We ran DFT-PBEsol on HgZn5STe5 (P3m1) and found that its volume is 27.4 Å³/atom.

When the silver sulfide Ag8S (Immm) (initially of Imm2 symmetry) is calculated with GFN1-xTB (tight binding), the volume is 20.2 Å³/atom.

We ran PET-MAD-S 1.6 (machine-learned potential) on PbSi3C2Ge2 (P3m1) and found that its volume is 16.3 Å³/atom.

When Na2BaNBr (P4/mmm) ((110)-plane biaxial strain: +2%) is calculated with MACE-MPA-0 (machine-learned potential), the volume is 27.3 Å³/atom.

When Nb2HfCN2 (I4/mmm) is calculated with PET-MAD-S 1.6 (machine-learned potential), the volume is 11.3 Å³/atom.

We ran SevenNet-l3i5 (machine-learned potential) on perovskite-type YRh3B (Pm-3m) (+3% biaxial strain in the (110) plane) and found that its volume is 15.4 Å³/atom. In the lab, unstrained YRh3B (Pm-3m) shows a volume of 14.44 Å³/atom (diffraction).

When the tantalum tungsten nitride Ta3WN4 (Imm2) ((010)-plane biaxial strain: -2%) is calculated with DFT-PBEsol, the volume is 10.2 Å³/atom.

We ran rev-vdW-DF2 on ordered W0.25Mo0.75S0.5Te1.5 (Imm2) and found that its volume is 23.6 Å³/atom.

We ran SevenNet-0 (machine-learned potential) on intermetallic CoPd (R-3m) and found that its volume is 13.5 Å³/atom.

We ran DFT-PBEsol on Ge2BiSb3Te8 (Cm) and found that its volume is 31.9 Å³/atom.

When Cd2Hg2ZnTe5 (R3m) (+0.75% biaxial strain in the (0001) plane) is calculated with MACE-MPA-0 (machine-learned potential), the volume is 35.9 Å³/atom.

When the potassium chromium selenide KCrSe2 (R-3m) ((0001)-plane biaxial strain: +0.5%) is calculated with MACE-MPA-0 (machine-learned potential), the volume is 24.0 Å³/atom.

We ran GFN1-xTB (tight binding) on Ag5FBr4 (I4/mmm) (pressurized to 3 GPa) and found that its volume is 23.3 Å³/atom.

We ran PW91 on ordered Cd0.5Zn0.5S (P3m1) (+1% strain applied along the [11-20] axis) and found that its volume is 23.3 Å³/atom.

We ran DFT-PBEsol on the lead tin titanium oxide Pb2SnTiO6 (P4/mmm) and found that its volume is 12.8 Å³/atom.

When ordered GaAs0.25P0.75 (P-43m) (+2.4% strain applied along the [110] axis) is calculated with GFN1-xTB (tight binding), the volume is 23.1 Å³/atom.

When ordered Zr0.2Ti0.8N (I4/m) (-3% strain applied along the [100] axis) is calculated with GFN1-xTB (tight binding), the volume is 9.2 Å³/atom.

When ordered GaTe0.5Se0.5 (P63mc) ((0001)-plane biaxial strain: -1.5%) is calculated with PBE+D3(BJ), the volume is 26.6 Å³/atom.

When scandium tantalate (Cmc21) is calculated with DFT-PBEsol, the volume is 12.6 Å³/atom.

When MnFe7 (P2/m) (+1% biaxial strain in the (001) plane) is calculated with PET-OMat-S (machine-learned potential), the volume is 11.4 Å³/atom.

We ran DFT (r2SCAN) on InAlN2 (Pna21) and found that its volume is 12.7 Å³/atom.

We ran PET-OMAD-S (machine-learned potential) on Ag2CuIn (Pmn21) and found that its volume is 16.3 Å³/atom.

We ran DFT-PBE on Sc3Mn3B (Fd-3m) and found that its volume is 16.5 Å³/atom.

When FeB-type manganese monoboride (spin-unpolarized) is calculated with DFT-PBE, the volume is 8.0 Å³/atom. As measured, MnB (Pnma) has a volume of 8.58 Å³/atom (diffraction).

When chalcopyrite silver indium sulfide (I-42d) is calculated with DFT-PBEsol, the volume is 23.9 Å³/atom. Experiment gives it a volume of 24.16 Å³/atom (diffraction).

When zirconium diselenide (Pca21) is calculated with PET-OMat-S+D3(BJ) (machine-learned potential), the volume is 22.6 Å³/atom.

When MnFe2CoPt8 (Pmm2) is calculated with MACE-MPA-0 (machine-learned potential), the volume is 14.7 Å³/atom.

When cubic barium sulfate is calculated with DFT-PBEsol, the volume is 15.9 Å³/atom. As measured, BaSO4 (Pnma) has a volume of 14.45 Å³/atom (diffraction).

When corundum-type vanadium sesquioxide is calculated with DFT-PBE, the volume is 9.9 Å³/atom. Experimentally, it has a volume of 9.86 Å³/atom (diffraction).

We ran DFT-PBE on intermetallic Fe6Co (C2/m) ((001)-plane biaxial strain: +0.8%) and found that its volume is 11.6 Å³/atom.

We ran DFT-PBEsol on the calcium lead zirconium oxide CaPb2Zr3O9 (P4mm) ((001)-plane biaxial strain: -1%) and found that its volume is 14.2 Å³/atom.

We ran DFT-PBE on ordered CdSe0.2Te0.8 (I-4) and found that its volume is 35.4 Å³/atom.